At the DFT (LDA) level, AlB2N3 in #156 shows a volume of 7.2 Å³ per atom. According to hybrid DFT (HSE06), In2HfN3 in #164 has a volume of 12.4 Å³ per atom. According to PET-OMat-S+D3(BJ) (machine-learned potential), In3AlP3Bi in #8 has a volume of 26.6 Å³ per atom. According to EAM (force field), TaPtAl in #216 (-2.4% strain applied along the [110] axis) has a volume of 19.1 Å³ per atom. At the DFT (PBEsol) level, LiAuH2 in R-3m shows a volume of 10.1 Å³ per atom. According to vdW-DF3-opt2, Sc5N4 in #166 has a volume of 12.8 Å³ per atom. According to DFT (PBEsol), MgYNO in #123 has a volume of 12.5 Å³ per atom. At the HSE06+D3(BJ) level, TiMoS3Te in #156 (external pressure of 4 GPa) shows a volume of 17.5 Å³ per atom. At the DFT (PBEsol) level, α-germanium monotelluride in #160 shows a volume of 26.2 Å³ per atom. In experiments on GeTe (Fm-3m), the volume is 27.16 Å³/atom (diffraction). At the LDA+U level, MgLiVO4 in #63 (external pressure of 10 GPa) shows a volume of 9.6 Å³ per atom. In experiments on MgLiVO4 (Cmcm) at ambient pressure, the volume is 10.80 Å³/atom (293 K, diffraction). At the hybrid DFT (HSE06) level, BaCuSn in P4/nmm shows a volume of 29.3 Å³ per atom. At the rVV10 level, MgNbVO2F8 in #8 (+3.6% strain applied along the [100] axis) shows a volume of 15.3 Å³ per atom. According to MACE-MPA-0 (machine-learned potential), CdHg2ZnS4 in Amm2 has a volume of 25.0 Å³ per atom. According to DFT (PBEsol), Pt3Au5 in R-3m (remark: doubtful: two programs disagree under PBEsol) has a volume of 16.2 Å³ per atom. According to vdW-DF3-opt1, V3Cu2 in #139 (external pressure of 3 GPa) has a volume of 12.2 Å³ per atom. According to DFT (LDA), Hf3NbC4 in #65 has a volume of 11.7 Å³ per atom. According to r2SCAN0, Be2Zn3SSe4 in R3m (at 4 GPa) has a volume of 18.9 Å³ per atom. According to r2SCAN+D3(BJ), V3S2 in I4/mmm has a volume of 14.3 Å³ per atom. At the DFT (PBEsol) level, Cd5Se3Te2 in #160 shows a volume of 30.5 Å³ per atom. According to PET-OMat-S (machine-learned potential), In6BiPt3 in #8 has a volume of 25.0 Å³ per atom. At the DFT (r2SCAN) level, Co3Zn in #123 shows a volume of 11.4 Å³ per atom. According to DFT (r2SCAN), La2PtCuC in #123 has a volume of 22.2 Å³ per atom. According to DFT (r2SCAN), CoO in P42/mmc (remark: doubtful: it relaxed to a cell whose proportions differ from the given one's by over 8%) has a volume of 9.8 Å³ per atom. Experiment gives CoO (Fm-3m) a volume of 9.71 Å³/atom (diffraction). According to PET-OMat-S (machine-learned potential), CoWP2 in P63/mmc has a volume of 13.2 Å³ per atom. According to hybrid DFT (HSE06), Ti2MoRu in Fm-3m has a volume of 14.7 Å³ per atom. At the DFT (r2SCAN) level, BiAlO3 in Cm shows a volume of 11.9 Å³ per atom. At the hybrid DFT (HSE06) level, Li2BaMg2Ge2 in #166 shows a volume of 22.8 Å³ per atom. As measured, Li2BaMg2Ge2 (R-3m) has a volume of 22.88 Å³/atom (298 K, diffraction). According to SCAN+rVV10, LaYAgAl in #99 has a volume of 25.1 Å³ per atom. At the DFT (r2SCAN) level, La2GaSi3 in #25 shows a volume of 22.1 Å³ per atom. According to DFT (r2SCAN), SrCa3O4 in #215 has a volume of 18.7 Å³ per atom. At the DFT (r2SCAN) level, SrCaZn in #129 shows a volume of 34.8 Å³ per atom. According to DFT (LDA), B2AsBi in P-4m2 has a volume of 16.2 Å³ per atom.